Computed values

crystal & space group & system & functional & cell volume per atom [Å³/atom] & experiment \\
\hline
MgCd2 & Pnma & no spin & r2SCAN & 21.2 & - \\
monoclinic Li$_2$PdCl$_4$ & C2/m & - & r2SCAN & 20.4 & - \\
rhombohedral KGeAs & R3m & - & r2SCAN+rVV10 & 26.9 & - \\
tetragonal Na$_2$Li$_4$S$_3$ & I4/mmm & - & r2SCAN+rVV10 & 16.6 & - \\
monoclinic RuRhSb$_2$ & P2$_1$/c & non-spin-polarized & r2SCAN & 18.5 & - \\
Mo2Te3Se & P3m1 & - & r2SCAN+rVV10 & 24.3 & - \\
tetragonal SrMg$_3$Tl & P4/nmm & - & r2SCAN & 27.5 & - \\
tetragonal CaPt$_3$P & P4/nmm & - & PBEsol & 17.3 & - \\
NbTc2Ge & Cmcm & - & r2SCAN & 14.9 & - \\
orthorhombic AgGaSeS & Pmm2 & - & HSE06 & 23.3 & - \\
CaCuH & R-3m & - & r2SCAN & 16.3 & - \\
cubic Li$_2$MgSi & F-43m & - & r2SCAN & 16.0 & - \\
K3CuW2O8 & C2/c & no spin & r2SCAN & 17.6 & - \\
orthorhombic tricobalt boride & Pnma & - & r2SCAN & 9.2 & volume 9.54 Å³/atom (diffraction) \\
monoclinic AgBr$_2$ & C2/m & - & vdW-DF3-opt2 & 27.3 & - \\
tetragonal Cs$_2$NaTa(O$_2$)$_4$ & I-42m & - & r2SCAN & 17.0 & - \\
monoclinic KCu$_4$AsS$_4$ & P2$_1$ & - & r2SCAN & 19.4 & volume 19.65 Å³/atom (293 K, diffraction) \\
orthorhombic LaYO$_2$Te & Cmcm & - & r2SCAN & 20.9 & - \\
orthorhombic Y$_3$GaS$_6$ & Cmc2$_1$ & - & r2SCAN & 22.9 & - \\
trigonal LaAcI$_2$ & P-3m1 & - & r2SCAN & 35.7 & - \\
cubic Li$_2$CdTl & Fm-3m & - & r2SCAN & 19.0 & - \\
Ca2AlSiH2 & R3m & - & r2SCAN+rVV10 & 18.5 & - \\
tetragonal NaAgBr$_2$ & P4/mmm & - & r2SCAN+rVV10 & 24.4 & - \\
RbNa(IO3)2 & Pc & - & r2SCAN & 17.6 & - \\